Computed values

compound & symmetry & method & remark & volume [Å³/atom] & measured \\
\hline
ZnCd4S3Se2 & Cm & PBEsol & - & 24.7 & - \\
NiTl2Br4 & P4/mmm & r2SCAN & - & 34.2 & - \\
Ru2Co3Ni2 & Cm & r2SCAN & doubtful & 11.8 & - \\
CuRhZrSi2 & F222 & MACE-MPA-0 (machine-learned potential) & - & 14.8 & - \\
Ni8TiHf & P4/m & r²SCAN+rVV10 & - & 11.7 & - \\
Sr2Ag4TeS3 & Amm2 & r2SCAN & - & 23.1 & - \\
Cu4La2As3 & I-4m2 & r2SCAN & - & 19.5 & - \\
L21 AlCu2Ti & - & r2SCAN & - & 13.4 & volume 13.66 Å³/atom (diffraction) \\
Mn2CoO6 & C2/m & r²SCAN+rVV10 & not the ground state & 10.2 & - \\
AlGaSrSe4 & P4/nbm & PET-OMat-S+D3(BJ) (machine-learned potential) & - & 26.1 & - \\
NiCoFe6 & P4/mmm & MACE-MPA-0 (machine-learned potential) & - & 11.8 & - \\
Y3PS2 & C2/m & PET-MAD-S 1.6 (machine-learned potential) & - & 21.8 & - \\
InGaSe2 & P4/mmm & HISS & - & 22.8 & - \\
VNiGa & P-6m2 & PBEsol & - & 12.4 & - \\
Ga3Mn & Fmmm & r2SCAN & - & 15.4 & - \\
AuCuNi2Te8 & C2/m & PBEsol & - & 23.0 & - \\